DFT results

## Cu6Br2FI3 (P31m)
DFT-PBEsol results
remark: doubtful: the cell and its end members may not have kept one structure
formation energy referenced to the P3m1 phases of Cu2BrI and Cu2FI: 17.89 meV per atom

## (110)-oriented Na2PtH6 surface (Fm-3m), 5.1 Å film
DFT (LDA) results
remark: doubtful: it includes the strain energy of another functional's geometry
γ_surf: 0.3 J/m^2

## NbS2I2, freestanding sheet
HSE06@PBE results
conduction band minimum below the vacuum level: 3.5 eV

## A15 Mo3Si, neutral N interstitial, 32-atom cell, Si-rich
DFT (LDA) results
formation energy: 1.7 eV

## (11-20)-oriented GeSi2 surface (P3m1), 3.9 Å film, hydrogen-capped
DFT (LDA) results
conduction band minimum below the vacuum level: 3.2 eV

## Al2PSb (P-4m2), neutral Al-on-Sb antisite, 32-atom cell
DFT-HSE06 results
remark: doubtful: the moment doesn't fit the electron count, so bands are partly filled on this k-mesh
calculated electronic gap between occupied and empty levels: 0.000 eV
total spin moment m_s of the cell: 1 μB
maximum local spin moment: 0.088 μB

## Zn2SnGeO6 (R3)
DFT-PBE results
a-axis length: 5.215 Å
lattice parameter c: 13.76 Å

## CdBiO2Br (P21/m)
MACE-MPA-0+D3(BJ) (machine-learned potential) results
modulus of rigidity (Hill average): 18.67 GPa
modulus of elasticity (Hill average): 49.44 GPa
ν (Hill average): 0.324
longitudinal wave velocity of the polycrystalline aggregate: 3.162 km/s
transverse sound velocity v_t of the polycrystalline aggregate: 1.614 km/s
elastic Debye temperature θ_D: 198.1 K

## AlSnN2Br (I-4m2)
PET-OMAD-S (machine-learned potential) results
remark: without LO-TO splitting
top zone-centre optical mode: 827 1/cm

## Fe4Co3NiAl8 (Pm-3m)
EAM (force field) results
transverse sound velocity v_t of the polycrystalline aggregate: 2.696 km/s
elastic Debye temperature θ_D: 381.8 K

## (110)-oriented zinc-blende GaP surface (F-43m), 7.7 Å film
DFT (LDA) results
conduction band minimum below the vacuum level: 4.4 eV
experiment: electron affinity 3.74 eV ((110) face, photoemission ionisation energy less the band gap)

## (010)-oriented BaZrFe4P4 surface (C2/m), 3.8 Å film
DFT-PBE results
remark: doubtful
mean nearest-neighbor separation: 2.318 Å
film thickness measured between the outermost atomic centers: 3.117 Å
min. internuclear distance: 2.161 Å